When YbPtGe (Pnma) is calculated with r2SCAN meta-GGA, the atomic volume is 19.1 Å³ per atom.

We ran HSE06+D3(BJ) on Nb3Te5Se (Cm) and found that its atomic volume is 23.6 Å³ per atom.

When Cu4Ge (P4/nbm) is calculated with r2SCAN meta-GGA, the atomic volume is 13.4 Å³ per atom.

When YDS (P43212) is calculated with SevenNet-0+D3(BJ) (machine-learned potential), the atomic volume is 12.3 Å³ per atom. When Y2Si2O7 (C2/m) is measured, the volume is 12.92 Å³/atom (280 K, diffraction).

We ran r2SCAN meta-GGA on Ta6PdRhPt4 (I4/mmm) and found that its atomic volume is 16.0 Å³ per atom.

When Ba3As2Bi (P-62m) is calculated with HSE06 hybrid DFT, the atomic volume is 39.2 Å³ per atom.

When Mg3ZnPt6Si2 (R3m) is calculated with r2SCAN meta-GGA, the atomic volume is 15.9 Å³ per atom.

When YAl2In3Te6 (C2/m) is calculated with mBEEF, the atomic volume is 30.8 Å³ per atom.

We ran PET-OMat-S (machine-learned potential) on Cu2ZnGeSe3Te (Amm2) and found that its atomic volume is 23.9 Å³ per atom.

When VGa4 (Im-3m) is calculated with r2SCAN meta-GGA, the atomic volume is 19.1 Å³ per atom.

We ran DFT (PBEsol) on CaAl4 (Fmmm) and found that its atomic volume is 20.7 Å³ per atom.

We ran HSE06 hybrid DFT on HfZrIr2Ni2 (Pm) and found that its atomic volume is 15.7 Å³ per atom.

We ran r2SCAN meta-GGA on MoPt2 (Cmmm) and found that its atomic volume is 15.4 Å³ per atom. When MoPt2 (Immm) is measured, the volume is 15.06 Å³/atom (diffraction).

When ThCr2Si2-type SrCo2Si2 (I4/mmm) is calculated with DFT (PBEsol), the atomic volume is 15.9 Å³ per atom.

When Sb4TeSe5 (Cm) is calculated with BEEF-vdW, the atomic volume is 30.7 Å³ per atom.

When fcc cobalt metal is calculated with PET-OMat-S (machine-learned potential), the atomic volume is 10.9 Å³ per atom. Experimentally, it has a volume of 11.17 Å³/atom (diffraction).

When L12 AuCu3 is calculated with EAM (force field), the atomic volume is 13.2 Å³ per atom. Experimentally, it has a volume of 13.08 Å³/atom (diffraction).

When EuCrO4 (I41/amd) is calculated with DFT (PBEsol), the atomic volume is 14.0 Å³ per atom. Experimentally, it has a volume of 13.76 Å³/atom (diffraction).

We ran DFT (PBEsol) on Pb2PdCl6 (P21/c) (remark: doubtful: it relaxed to a cell whose proportions differ from the given one's by over 8%) and found that its atomic volume is 25.0 Å³ per atom.

We ran r²SCAN+D3(BJ) on Hg3As2Cl2 (P-1) and found that its atomic volume is 28.7 Å³ per atom.

We ran PET-OMat-S (machine-learned potential) on CuCd2GaTe2S2 (C2) and found that its atomic volume is 26.9 Å³ per atom.

We ran DFT (PBEsol) on WGeAs (C2/m) and found that its atomic volume is 16.6 Å³ per atom.

We ran PET-MAD-S 1.6+D3(BJ) (machine-learned potential) on Cu3AgCd2Ge2Te8 (C2) and found that its atomic volume is 29.0 Å³ per atom.

We ran DFT (PBEsol) on BaPb3V2O8 (Amm2) and found that its atomic volume is 13.6 Å³ per atom.

When Au3Sn (Cmcm) is calculated with DFT (PBEsol), the atomic volume is 19.5 Å³ per atom.

When ZrNb2CN2 (P-3m1) is calculated with PET-OMat-S (machine-learned potential), the atomic volume is 11.6 Å³ per atom.

When RbAuO2 (P21/m) is calculated with DFT (PBEsol) (remark: doubtful: it relaxed to a cell whose proportions differ from the given one's by over 8%), the atomic volume is 21.6 Å³ per atom. Experimentally, RbAuO2 (Cmcm) has a volume of 20.89 Å³/atom (diffraction).

When Ba8Ga3FeSe4 (Cm) is calculated with DFT (PBEsol), the atomic volume is 35.4 Å³ per atom.

When Ti2WGe2 (P4/mbm) is calculated with r2SCAN meta-GGA, the atomic volume is 15.5 Å³ per atom.

We ran DFT-LDA on Sc2CdS4 (Fd-3m) and found that its atomic volume is 21.1 Å³ per atom.

When wurtzite InAs (P63mc) is calculated with r2SCAN meta-GGA, the atomic volume is 28.5 Å³ per atom. In experiments on InAs (F-43m), the volume is 27.79 Å³/atom (diffraction).

We ran r2SCAN meta-GGA on ZrZn2Sb (I-4m2) and found that its atomic volume is 18.6 Å³ per atom.